According to DFT-PBEsol, GaHf3Rh6Zn2 (space group Immm) has a longitudinal sound velocity v_l (polycrystalline) of 4.603 km/s, a transverse sound velocity v_t of the polycrystalline aggregate of 1.892 km/s and an elastic Debye temperature θ_D of 258.9 K.
At the SevenNet-0 (machine-learned potential) level, Sc2PbHfO6 (space group R3) shows a lowest optical phonon frequency at Γ (imaginary shown as negative) of 74.74 cm^-1.
At the DD-RSH-CAM level, molybdenum dinitride (MoN2) (space group P-6m2) (under 4 GPa pressure) shows a calculated min. direct gap of 1.638 eV.
According to DFT-PBEsol, CsO2Sb (space group C2/c) has a calculated bandgap energy of 2.36 eV.
According to TM, YNi2SiP (space group I4mm) has an average volume per atom of 14.1 Å^3/atom.
At the DFT-r2SCAN level, C3Si2Zr (space group Imm2) shows an average volume per atom of 12.1 Å^3/atom.
According to HISS, perovskite KZnF3 (space group Pm-3m) (at 5 GPa) has a calculated min. direct gap of 9.693 eV.
At the DFT-HSE06 level, Cd4Hg2SeTe5 (space group P3m1) (keeping the Hg2Zn4SeTe5 lattice) shows a calculated min. direct gap of 0.551 eV.
At the r2SCAN+SOC level, ZrV2C (space group P63/mmc) shows a density of states N(E) averaged over approximately E_F ± 0.2 eV of 1.215 states/eV per atom.
At the EAM (force field) level, CoNiPt2 (space group P2/m) ((001) in-plane biaxial strain of +2.4%, no out-of-plane cell relaxation) shows an energy relative to the unstrained structure of 22.02 meV atom⁻¹ and a mean in-plane stress σ_∥ (positive = tensile) of 11.00 GPa.
At the DFT-r2SCAN level, CSiSn (space group Imm2) (+2.4% equibiaxial strain in (001)) shows a calculated bandgap energy of 0.00 eV.
According to PET-OMat-S+D3(BJ) (machine-learned potential), V2O5 (space group P-1) (remark: without LO-TO splitting) has an ω_max(Γ) of 979 cm^-1. Measurements on V2O5 (Pmmn) find a highest zone-centre phonon of 992 cm⁻¹ (Raman spectroscopy).
According to DFT-PBEsol, In2SSn (space group I-42d) has an average volume per atom of 30.5 Å^3/atom.
At the DFT-PBEsol level, Al4CoPt3 (space group R3) shows a ΔE_f of -0.87 eV atom⁻¹.
At the PBEsol on HSE06 bands+SOC level, As4Sn3 (space group P-43m) shows a directionally averaged electron mobility at 300 K of 2265 cm²/(V s) and a 300 K hole mobility μ_p, avg. over crystal directions of 31.85 cm²/(V s).
At the DFT-r2SCAN level, monocalcium gallate (CaGa2O4) (space group P2_1/m) (remark: without LO-TO splitting) shows an ω_max(Γ) of 673 cm^-1.